{"formula": "ScTiFe4", "sg": "No. 216", "xc": "DFT-PBEsol", "remark": "doubtful", "V/N [Å³/atom]": 12.8}
{"formula": "BaNiO3", "sg": "P63mc", "case": "+1.6% uniaxial strain along [1-100]", "measured": "unstrained BaNiO3 (P63mc): volume 13.20 Å³/atom (diffraction)", "xc": "DFT-PBEsol", "V/N [Å³/atom]": 13.1}
{"formula": "Ta6O", "sg": "No. 12", "case": "+2.4% biaxial strain in the (001) plane", "xc": "DFT-HSE06", "V/N [Å³/atom]": 16.6}
{"formula": "Ge2S3Te", "sg": "No. 156", "xc": "BEEF-vdW", "V/N [Å³/atom]": 23.8}
{"formula": "YRu2P2", "sg": "No. 139", "xc": "optB88-vdW", "V/N [Å³/atom]": 15.8}
{"formula": "Fe2AlSi", "sg": "No. 225", "xc": "DFT-HSE06", "V/N [Å³/atom]": 10.5}
{"formula": "Si5Ge", "sg": "No. 156", "xc": "DFT-r2SCAN", "V/N [Å³/atom]": 20.5}
{"formula": "fcc iridium", "case": "+1.6% uniaxial strain along [110]", "measured": "unstrained Ir (Fm-3m): volume 14.15 Å³/atom (diffraction)", "xc": "DFT-PBEsol", "V/N [Å³/atom]": 14.2}